crystal  space group  case  measured  method  remark  result
monoclinic Cr3Mg4Al4  Cm  in the unit cell of Cr3Al4In4  -  BEEF-vdW  -  net moment 0.9 μB per atom
tetragonal Fr2CuF5  P4/mmm  -  -  r2SCAN meta-GGA  -  volume 22 Å³ per atom
K5BiO5  C2/m  -  -  DFT (PBEsol)  doubtful  hole mass (harmonic mean over directions) 5.615 m_e
tetragonal LaRuGe  P4/nmm  -  -  AM05  -  volume 21 Å³ per atom
Cd3ZnS3Te  P3m1  at 1 GPa  -  HSE06 hybrid DFT  -  change in volume -1.791 %
trigonal CsCdCoH6  P312  at 3 gigapascals  -  DFT (PBEsol)  doubtful  hole mass (harmonic mean over directions) 7.779 m_e
rhombohedral AlB6As7  R3  -  -  r2SCANh  -  theoretical band gap 1.9 eV
hexagonal NbAuMg  P63/mmc  -  -  MS1  -  energy of formation -0.2 eV per atom
rhombohedral ordered PbCdS1.5Se0.5  R3m  in the unit cell of Pb2Zn2S3Se  -  HSE06 hybrid DFT  -  theoretical band gap 1.0 eV
tetragonal Pb3SnSe4  I-42m  -  -  EV93  -  theoretical band gap 0.0 eV
Sr2Co3Ag4  Fmmm  -  -  DFT (PBEsol)  not the ground state  lowest optical phonon at the zone centre (negative if imaginary) 36.74 cm⁻¹
cubic tin(II) telluride  -  +1.5% strain along the [111] axis, no transverse cell relaxation  unstrained SnTe (NaCl type, Fm-3m): band gap = 0.18 eV (at L)  HSE06 hybrid DFT  -  theoretical smallest direct gap 0.357 eV; median energy of the optical transitions 1.717 eV
orthorhombic Cu2SnSe2Te  Cmc21  at 0.5 gigapascals  -  DFT (PBEsol)  -  theoretical band gap 0.0 eV
trigonal TaMo3S5Te3  P3m1  -  -  rev-vdW-DF2  -  theoretical band gap 0.0 eV
rhombohedral platinum sesquisulfide (Pt2S3)  R-3m  at 1.5 gigapascals  -  vdW-DF2  -  density of states within about 0.2 eV of the Fermi level 0.231 states/eV per atom
R-Nb2O5  C2/m  -  Nb2O5 (orthorhombic T-phase, Pbam): band gap = 3.42 eV (powder, UV-vis spectroscopy)  revPBE0  -  theoretical smallest direct gap 5.280 eV
tetragonal Li2CdSiTe4  I-42m  -2.25% strain along the [001] axis, no transverse cell relaxation  -  HSE06 hybrid DFT  -  theoretical band gap 2.1 eV
cubic Pd7Pb  Fm-3m  in the unit cell of Ag7Pb  -  DFT (PBEsol)  -  bulk modulus 72 GPa
tetragonal Hf4Pd5In  P4/mmm  -  -  LDA (VWN)  -  theoretical band gap 0.0 eV
monoclinic Cd6SSeTe4  Cm  -  -  Stillinger-Weber (force field)  -  lowest optical phonon at the zone centre (negative if imaginary) 35.15 cm⁻¹
orthorhombic scandium(III) telluride (Sc2Te3)  Fddd  under biaxial strain of +1.5% in the (100) plane  Sc2Te3 (Fddd): a = 8.222, b = 11.629, c = 24.608 Å (298 K, diffraction, on the paper's own axes); unstrained Sc2Te3 (phase not stated): density = 5.29 g/cm³  HSE06 hybrid DFT  -  lattice constant a 8.226 Å; lattice constant b 11.89 Å; lattice constant c 25.15 Å; density 5.106 g/cm³; mean distance to the nearest neighbour 2.905 Å; shortest distance from Te to its first shell of neighbours 2.901 Å
rhombohedral SrTiH4  R-3m  -  -  DFT (PBEsol)  -  lattice constant a 3.473 Å; lattice constant c 17.86 Å; density 3.725 g/cm³; mean distance to the nearest neighbour 1.990 Å
trigonal Sn3Bi2Se6  P-31m  -  -  r2SCAN-L  doubtful: the cell's symmetry or starting geometry may have kept it from a lower structure  density of states within about 0.4 eV of the Fermi level 0.098 states/eV per atom
trigonal V2WS4Te2  P3m1  in the unit cell of Ta2WS4Te2  -  r2SCAN+D3(BJ)  -  theoretical band gap 0.0 eV
trigonal V3MoAl2C2  P3m1  -  -  RPA@PBEsol  doubtful: it includes the strain energy of another functional's geometry  energy of formation -0.5 eV per atom
triclinic NaC9H7O7  P-1  -1% [001] uniaxial strain  -  DFT (PBEsol)  -  lowest optical phonon at the zone centre (negative if imaginary) 54.81 cm⁻¹; mean electronic relative permittivity 2.695; long-wavelength refractive index (mean over directions) 1.642
tetragonal W2Mo5  I4/mmm  -  -  HSE06 hybrid DFT  -  density of states within about 0.2 eV of the Fermi level 0.410 states/eV per atom
wurtzite aluminum nitride  P63mc  +4.5% shear deformation between [1-100] and [11-20]  -  HSEsol  -  mean electron mass 0.30 electron masses
orthorhombic TaAs2PO10  Fmmm  at 8 gigapascals  -  r2SCAN meta-GGA  -  theoretical band gap 1.9 eV
orthorhombic PZO (PbZrO3)  Amm2  -  -  WC  -  theoretical smallest direct gap 2.809 eV
Sc3CoCu2  P4/mmm  on the lattice of Sc3CoAu2  -  vdW-DF-C09  -  net moment 0.1 μB per atom
rhombohedral Li2TeI6  R-3  -  -  LDA (VWN)  -  hole mass (harmonic mean over directions) 1.681 m_e